First-principles data

Experimentally, unstrained CaCo2Si2 (I4/mmm) has a = 3.916, c = 9.918 Å (X-ray diffraction). We ran DFT-r2SCAN on CaCo₂Si₂ (space group I4/mmm) (-2.4% biaxial strain in the (001) plane) and found that its lattice constant a is 3.773 Å, its lattice constant c is 10.09 Å, its D_calc is 4.953 g cm⁻³, its nearest-neighbor distance averaged over all atoms is 2.377 Å, its distance from silicon to the closest atom in its first coordination shell is 2.224 Å and its maximum first-shell Si–neighbour separation r_max is 2.224 Å.
We ran DFT-HSE06 on Pb3Sn2SeTe4 (space group R-3m) and found that its lattice constant a is 4.512 Å, its lattice constant c is 55.31 Å, its D_calc is 7.398 g cm⁻³, its nearest-neighbor distance averaged over all atoms is 3.164 Å, its distance from selenium to the closest atom in its first coordination shell is 3.111 Å and its maximum first-shell Se–neighbour separation r_max is 3.111 Å.
When WVGe (space group P4/nmm) is calculated with DFT-r2SCAN, the lattice constant a is 3.576 Å, the lattice constant c is 6.801 Å, the D_calc is 11.74 g cm⁻³, the nearest-neighbor distance averaged over all atoms is 2.555 Å and the mean bond length at the W site for 5-fold coordination is 2.595 Å.
When Sc₂GaN₃ (space group I4/mmm) is calculated with DFT-HSE06, the lattice constant a is 3.134 Å, the lattice constant c is 13.13 Å, the D_calc is 5.193 g cm⁻³, the nearest-neighbor distance averaged over all atoms is 2.139 Å, the distance from gallium to the closest atom in its first coordination shell is 2.142 Å and the maximum first-shell Ga–neighbour separation r_max is 2.216 Å.